## PbGe in Pmm2, No. 25
PET-OMat-S (machine-learned potential) results
volume: 33.3 Å³ per atom

## orthorhombic NaBF4, at 4.5 GPa
r2SCAN-L results
volume: 10.3 Å³ per atom
observed: NaBF4 (Cmcm) at ambient pressure: volume = 12.11 Å³/atom (diffraction)

## MgCN2 in R-3m, -3% uniaxial strain along [11-20]
MS1 results
volume: 10.7 Å³ per atom

## AgCuAl2S2Te2 in C2, No. 5
PBEsol results
volume: 23.5 Å³ per atom

## Ba2SrRuO6 in R-3, No. 148
MACE-MPA-0 (machine-learned potential) results
remark: not the ground state
volume: 16.1 Å³ per atom

## VGaF6 in R-3, No. 148, +1.5% biaxial strain in the (0001) plane
LDA results
remark: doubtful: it relaxed to a cell whose proportions differ from the given one's by over 8%
volume: 10.9 Å³ per atom

## Pb3HgSe2Te2 in R-3m, No. 166
r2SCAN+rVV10 results
volume: 29.8 Å³ per atom

## WNi6Zn in P4/mmm, No. 123, -1% biaxial strain in the (001) plane
r2SCAN results
volume: 11.2 Å³ per atom